Within rigid-ion Morse (force field), BaSr4O5 [C2/m] is found to have a volume of 17.7 Å^3/atom.

Nb4Pb4BiSb3 [I4mm] was studied in DFT-r2SCAN, where its volume equals 23.6 Å^3/atom.

Within DFT-PBEsol, La2FeO4 [Fmmm] (remark: doubtful: it relaxed to a cell whose proportions differ from the given one's by over 8%) is found to have a volume of 13.0 Å^3/atom.

Within DFT-PBEsol, NbFe2Au8 [C2/m] is found to have a volume of 16.1 Å^3/atom.

ZrFe2Sn [Fm-3m] was studied in MS-B86bl, where its volume equals 14.9 Å^3/atom.

LiCuGeSe3 [P1] was studied in DFT-HSE06, where its volume equals 22.5 Å^3/atom.

C3H8ClNO4 [P2_1/c] (at 3 GPa) was studied in SCAN+rVV10, where its volume equals 7.7 Å^3/atom. As measured, C3H8ClNO4 (P21/c) at ambient pressure has a volume of 9.71 Å³/atom (293 K, diffraction).

SrPbCuO2F2 [Cmcm] was studied in DFT-r2SCAN, where its volume equals 14.7 Å^3/atom.

Within DFT-PBEsol, Ag4SeO5 [I4/m] is found to have a volume of 12.4 Å^3/atom.

K5AgO2Se [P4/mmm] was studied in DFT-HSE06, where its volume equals 28.7 Å^3/atom.

SnY4S7 [P-3m1] was studied in vdW-DF-cx, where its volume equals 24.8 Å^3/atom.

Within DFT-r2SCAN, Co5Al [P-62m] (at 2 GPa) (remark: doubtful) is found to have a volume of 11.0 Å^3/atom.